Calculated properties

With r2SCAN, we obtain for Be2SeI2 (I-4m2, no. 119) a density of 4.41 g/cm³, a ΔE vs. competing phases of 43 meV atom⁻¹ and a crystal binding energy relative to isolated atoms of 3.26 eV/atom.
Calculations on Ba4Fe3O8 (I4/mmm) with r2SCAN+U yield a largest local moment of 3.72 μ_B, a volume magnetization μ0M of 0.00 T and a FM stabilisation energy against the most favourable competing order of -127 meV per magnetic atom.
With r2SCAN+D4, we obtain for Ti2PTe2 (P-3m1, no. 164) a cell volume per atom of 22.4 Å^3/atom.
With r2SCAN, we obtain for SmHS (P-6m2, no. 187) a formation enthalpy of -1.78 eV/atom.
Calculations on LiAlVF6 (P-31c, no. 163) with r2SCAN+U yield a formation enthalpy of -3.46 eV/atom.
Calculations on nickel selenate (Cmcm, no. 63) with r2SCAN+U yield a largest local moment of 1.72 μ_B, a volume magnetization μ0M of 0.00 T and a FM stabilisation energy against the most favourable competing order of -12 meV per magnetic atom.
With r2SCAN, we obtain for GdAu2Al (Fm-3m, no. 225) a density of 12.01 g/cm³, a ΔE vs. competing phases of 116 meV atom⁻¹, a crystal binding energy relative to isolated atoms of 4.30 eV/atom and a Fermi-level density of states of 0.41 per eV per atom.
With HSE06, we obtain for Ra2YPaO6 (I4/m, no. 87) a net spin moment of 0.00 Bohr magnetons per atom.
Calculations on Ca5Ge3H (I4/mcm, no. 140) with r2SCAN yield a formation enthalpy of -0.74 eV/atom.
With DD-r2SCANH with spin-orbit coupling, we obtain for CuScS2 (Pnma, no. 62) a computed Eg of 2.14 eV. When CuScS2 (P3m1) is measured, the band gap is 2.05 eV (powder, diffuse reflection spectroscopy).
With r2SCAN+U, we obtain for Li2NiMnO4 (P2/m) (element: Li) an average lithium binding energy Eb of 4.03 eV/atom, a V_avg for 100% Li extraction of 4.03 V, a ΔV/V0 on Li insertion (V0 = volume of the Li-free host) of 7.5 %, a decomposition energy after full lithium extraction (negative if stable) of 162 meV atom⁻¹ and a mean Li extraction potential from full to zero Li content of 4.03 V.
With r2SCAN, we obtain for ThRu4B4 (P42/n) (no spin) a formation enthalpy of -0.57 eV/atom.
With a test of r2SCAN's magnetic order (no splitting calculated), we obtain for NbMnH7 (C2/c) an average altermagnetic splitting ⟨ΔE⟩ from HSE06 of 0.000 eV.
Calculations on LaThAsN4 (P2_1, no. 4) with r2SCAN+rVV10 yield a density of 7.66 g/cm³ and a crystal binding energy relative to isolated atoms of 5.78 eV/atom.
Calculations on Tl3CrBrCl4 (C2, no. 5) with r2SCAN+U+rVV10 yield a largest local moment of 3.42 μ_B, a volume magnetization μ0M of 0.00 T and a FM stabilisation energy against the most favourable competing order of -1 meV per magnetic atom.
Calculations on Cs2HgO2 (I4/mmm, no. 139) with PBE yield a formation enthalpy of -1.04 eV/atom.
Calculations on LaYNi2P2 (P-3m1, no. 164) with r2SCAN yield a net spin moment of 0.00 Bohr magnetons per atom.
Calculations on Cs3Bi2Mn2O9 (R32, no. 155) with r2SCAN+U yield a formation enthalpy of -1.50 eV/atom.
With r2SCAN, we obtain for ErIr2In (P6_3/mmc, no. 194) a formation enthalpy of -0.54 eV/atom.
With r2SCAN+U, we obtain for NaYFe2O4 (C2/m, no. 12) a net spin moment of 0.00 Bohr magnetons per atom.
With HSE06, we obtain for TlIn2AlF6 (I4/mmm, no. 139) a computed direct gap Eg^dir of 3.16 eV.
Calculations on Cs2NaMn3Sn3 (P6/mmm, no. 191) with r2SCAN yield a formation enthalpy of 0.41 eV/atom.
Calculations on B2 rubidium fluoride with r2SCAN yield a density of 4.51 g/cm³, a ΔE vs. competing phases of 52 meV atom⁻¹ and a crystal binding energy relative to isolated atoms of 3.63 eV/atom. Experimentally, RbF (Fm-3m) has a cohesive energy of 3.55 eV per atom. Experimentally, RbF (halite type, Fm-3m) has a density of 3.86 g/cm³.
With r2SCAN+U, we obtain for Ba6Co5NbO17 (P-42m, no. 111) a density of 6.27 g/cm³, a ΔE vs. competing phases of 52 meV atom⁻¹ and a Fermi-level density of states of 0.04 per eV per atom.
With r2SCAN+rVV10, we obtain for BaPN2I (C2221) a bulk modulus K of 49 GPa.
Calculations on RbIO4 (I41/a) with PBE0 yield a net spin moment of 0.00 Bohr magnetons per atom.
Calculations on Ir2Si (I4/mmm, no. 139) with r2SCAN yield a cell volume per atom of 13.4 Å^3/atom.
Calculations on CuSi(OH)6 (P1, no. 1) with r2SCAN+rVV10 yield a cell volume per atom of 6.9 Å^3/atom.
With r2SCAN+rVV10, we obtain for Te6Br2Cl2 (P-1) a formation enthalpy of -0.29 eV/atom.
Calculations on Cs2TlBiBr6 (I4/m, no. 87) with r2SCAN+rVV10 yield a cell volume per atom of 40.2 Å^3/atom.
With r2SCAN, we obtain for NaCd4Sb3 (R-3m, no. 166) a formation enthalpy of -0.23 eV/atom.
Calculations on Cs3MnO4 (I-42m, no. 121) with a search for the first decomposition (r2SCAN+U), in part estimated by learned potentials (remark: the crystal is unstable) yield a ΔE for O2 release of 4.64 eV per molecule.